Simulation summary

Task: estimate the HSE06@PBE result for hafnium tetrachloride (space group P2/c, no. 13) (under biaxial strain of +1% in the (001) plane).
Answer: computed band gap 5.43 eV

Q: What does HSE give for Pd2AsTe (space group P-6m2, no. 187)?
A: The volume is 19.3 Å³ per atom.

Task: estimate the GW (G₀W₀@r2SCAN) result for gallium tantalate (space group P21212, no. 18).
Answer: computed band gap 4.52 eV
Measurements on GaTaO4 (P2/c) find a band gap of 4.61 eV (powder, diffuse reflectance).

Task: estimate the HSE result for Y2ScBN4 (space group I-4m2).
Answer: computed smallest direct gap 0.562 eV

Q: What does GGA-PBEsol give for Ir5NiGe4 (space group Pm, no. 6)?
A: The density of states within about 0.2 eV of the Fermi level is 0.749 states/eV per atom.

Q: What does rMGGAC give for TaWCo4 (space group P-3m1)?
A: The density of states within about 0.4 eV of the Fermi level is 1.376 states/eV per atom.

Task: estimate the MS0 result for Rb2HgF6 (space group Fm-3m, no. 225).
Answer: formation energy -1.76 eV per atom

Q: What does r2SCAN+rVV10 give for ZrTaSe4 (space group C2/m, no. 12)?
A: The volume is 23.8 Å³ per atom.

Task: estimate the r²SCAN result for Al5Sb3Se3 (space group Pmm2, no. 25) (+1.6% [010] uniaxial strain).
Answer: hole mass (harmonic mean over directions) 0.286 m_e, energy relative to the unstrained cell 1.650 meV/atom and uniaxial stress, positive in tension 1.159 GPa

Task: estimate the HSE result for Ni5GaP (space group P4/mmm) (+1% biaxial strain in the (100) plane).
Answer: density of states within about 0.2 eV of the Fermi level 0.099 states/eV per atom, energy relative to the unstrained cell 2.051 meV/atom and mean in-plane stress, positive in tension 2.869 GPa

Q: What does GGA-PBEsol give for Cr4GeC2As (space group P-6m2, no. 187)?
A: The formation energy is -0.16 eV per atom.

Task: estimate the r²SCAN result for Cu4ZnAl (space group C2/m, no. 12) (remark: doubtful: it relaxed to a cell whose proportions differ from the given one's by over 8%).
Answer: formation energy -0.15 eV per atom

Q: What does SOGGA give for Hf2ZnAl (space group Pmmm, no. 47)?
A: The density of states within about 0.2 eV of the Fermi level is 0.690 states/eV per atom and the mean Fermi velocity is 3.551 10⁵ m/s.

Task: estimate the TM result for A15 V3Pt (space group Pm-3n) (at 6 GPa).
Answer: volume 13.3 Å³ per atom
Measurements on V3Pt (Pm-3n) at ambient pressure find a volume of 13.95 Å³/atom (diffraction).

Q: What does r²SCAN give for HfGeO4 (space group I41/a)?
A: The onset of strong absorption (10 per μm) is 5.371 eV, the reflectance at 589 nm is 12.45 %, the refractive index at 589 nm is 2.091, the extinction coefficient at 589 nm is 0.000, the refractive index at 193 nm is 2.636 and the extinction coefficient at 193 nm is 0.412.

Q: What does r2SCAN+D3(BJ) give for C2N2Se (space group Pbca, no. 61) (remark: doubtful: the result may have an error that comes from the set-up or the analysis)?
A: The mean electron effective mass is 1.40 electron masses.